First-principles data

[HSE] Th2S3-type Ti2O3 [#62]: theoretical minimum direct energy gap = 1.01 eV, theoretical density = 5.37 g cm⁻³, E_compound − E_competing phases = 81 meV atom⁻¹ [experiment: Ti2O3 (R-3c): density 4.53 g/cm³ (298 K)]
[HSEsol] Ba24Zr5WO36 [P-3]: theoretical band gap Eg = 1.30 eV
[r²SCAN] tetragonal Fe2Ni9Cu [#123]: largest atom-resolved magnetic moment = 3.14 μB, μ_0M_s = 1.11 T, Fermi-level spin polarization magnitude = 54 %, magnetic energy difference ΔE = E_other − EFM (lowest-energy other order) = 13 meV per magnetic atom
[r²SCAN+U] trigonal YCrTeO6(10-12) [#163]: ionisation energy = 5.35 eV
[r²SCAN] tetragonal Tb4CBi2 [#139]: atomic volume = 26.9 A^3/atom
[r²SCAN] orthorhombic MoRu [#65]: atomic volume = 14.6 A^3/atom
[the study of a defect (r²SCAN+rVV10, against HSE06's band edges, with one trapped carrier's self-interaction removed)] tetragonal Mg2Cd3TeS4 [#119], Tl replacing Cd (Tl_Cd): defect formation energy at mid-gap under the most favorable growth conditions = 0.83 eV, defect formation energy at mid-gap on the lowest-energy site under the most favorable growth conditions = 0.83 eV
[r²SCAN] Fe3InGe2 [P6/mmm], (20-21) surface: specific surface energy = 1.33 J/m²
[r²SCAN+rVV10] monoclinic Sc2GeO5 [#15]: formation enthalpy = -3.17 eV/atom
[HSE] monoclinic RbLiSnO2 [#12]: theoretical minimum direct energy gap = 3.33 eV, theoretical band gap including spin-orbit coupling = 2.86 eV
[r²SCAN] tetragonal La2Pd2Ga [#127]: net magnetic moment μ = 0.00 μB/atom
[r²SCAN] orthorhombic UMoC2(011) [#62]: specific surface energy = 2.43 J/m²
[r²SCAN] Ca2Ta2O7 [P21]: atomic volume = 12.8 A^3/atom [experiment: Ca2Ta2O7 (Fd-3m): volume 12.67 Å³/atom (diffraction)]
[r²SCAN] rock-salt ZrN [#225], neutral N vacancy defect (Vac_N): change in total supercell magnetisation on introducing a vacancy = 0.00 μB
[r²SCAN] rhombohedral GeAs2Se4 [#166]: high-frequency dielectric constant ε∞ (r2SCAN) = 32.58
[HSE] orthorhombic Pr2PdO4 [#64] (remark: 4f levels left out): theoretical minimum direct energy gap = 1.53 eV
[r²SCAN] Sr3Nb2O8 [R-3m], (01-15) surface (remark: a learned potential puts a cut that couldn't be used 0.07 J/m² lower; the crystal distorts in a learned potential): electron affinity at the semilocal level = 1.71 eV, IE (semilocal DFT) = 6.67 eV
[r²SCAN+U] La3Mn2Sb3O14 [R-3m] (remark: the magnetic order is undecided): largest atom-resolved magnetic moment = 4.28 μB, μ_0M_s = 0.00 T, magnetic energy difference ΔE = E_other − EFM (lowest-energy other order) = -1 meV per magnetic atom
[r²SCAN] monoclinic LiMgAg3(10-3) [#11]: specific surface energy = 0.92 J/m²
[the study of a defect (r²SCAN, along one configuration coordinate)] zinc-blende MgS, As replacing S (As_S): defect emission linewidth (FWHM) at T = 300 K = 0.44 eV, Huang–Rhys parameter S of the defect center = 14.9
[r²SCAN] orthorhombic MnFe2Sn3 [#65] (remark: 47% if the elements aren't told apart): Wulff area ratio A_{hkl}/A_total for the dominant form = 31 %
[r²SCAN] cubic Ti4CN3 [#221], neutral Ti vacancy defect (Vac_Ti), μ_Ti at the Ti-rich limit: formation energy E_f = 3.35 eV
[HSE] BiSbOS2 [P4/nmm]: theoretical band gap Eg = 0.48 eV
[DFT-LDA] cubic Fe2VGa [#225]: net magnetic moment μ = 0.00 μB/atom